Within r²SCAN, Sb1 Si1 Ta1 [P4/nmm] is found to have a volume of 18.2 Å^3/atom. WHfZrO6 [P312] was studied in GGA-PBEsol, where its volume equals 11.7 Å^3/atom. Ag2 Cd1 S2 Se2 Ti1 [Fmm2] was studied in SevenNet-l3i5 (machine-learned potential), where its volume equals 25.9 Å^3/atom. C4 Si3 Ti1 [R3m] (P = 4 GPa) was studied in PET-MAD-S 1.6 (machine-learned potential), where its volume equals 10.8 Å^3/atom. Within GGA-PBEsol, Cl4 In1 Na1 [I-4] is found to have a volume of 33.3 Å^3/atom. Within GGA-PBEsol, In5Al3P5As3 [P3m1] is found to have a volume of 24.4 Å^3/atom. B2 C1 Gd1 Ni2 [I4/mmm] was studied in r²SCAN, where its volume equals 10.9 Å^3/atom. Ge3 N8 Si1 Zn4 [P1] was studied in r²SCAN, where its volume equals 11.1 Å^3/atom. YPdGe2 [R-3m] was studied in r²SCAN, where its volume equals 19.2 Å^3/atom. Bi2 Ge3 S6 [R3m] was studied in r²SCAN+rVV10, where its volume equals 23.0 Å^3/atom. RbLi2SeCl [I4mm] was studied in DFT-LDA, where its volume equals 22.0 Å^3/atom. Cu2 Ni3 Y1 [P6/mmm] ((0001)-plane biaxial strain: +1.5%) was studied in GGA-PBEsol, where its volume equals 13.7 Å^3/atom. Measurements on O2 Ti1 (P42/mnm) find a volume of 10.40 Å³/atom (diffraction). O2 Ti1 [Fd-3m] was studied in r²SCAN, where its volume equals 24.2 Å^3/atom. In the lab, Cu2 Gd1 In1 (Fm-3m) shows a volume of 18.32 Å³/atom (diffraction). Cu2 Gd1 In1 [Fm-3m] was studied in MS-PBEl, where its volume equals 18.2 Å^3/atom. When unstrained Bi2O3 (P-421c) is measured, the volume is 16.91 Å³/atom (diffraction). Within r²SCAN, HP-Bi2O3 [P31c] (-1.6% biaxial strain in the (10-10) plane) is found to have a volume of 15.7 Å^3/atom. Bi1 In2 Ni4 Sb1 Ti4 [I-4] was studied in DFT-LDA, where its volume equals 16.7 Å^3/atom. Within GGA-PBEsol, Cu1 Pt4 [Fmmm] is found to have a volume of 14.3 Å^3/atom. Zn1 Zr5 [P-62m] was studied in r²SCAN, where its volume equals 21.8 Å^3/atom. Within r²SCAN+D4, ZnO [P63mc] (-0.5% biaxial strain in the (11-20) plane) is found to have a volume of 11.7 Å^3/atom. As measured, Fe1 N1 (F-43m) has a volume of 9.99 Å³/atom (diffraction). Within PET-OMat-S (machine-learned potential), Fe1 N1 [I4/mmm] is found to have a volume of 8.2 Å^3/atom. Ac1 Br1 S1 [P4/nmm] was studied in GGA-PBEsol, where its volume equals 30.7 Å^3/atom. Ag3Al [Cmmm] was studied in r²SCAN, where its volume equals 16.7 Å^3/atom. Within PET-OMAD-S+D3(BJ) (machine-learned potential), HfSe2 [R-3m] (at 4 GPa) is found to have a volume of 21.4 Å^3/atom. Within PET-OMAD-S (machine-learned potential), C1 Ge4 Sn3 [P3m1] is found to have a volume of 23.7 Å^3/atom.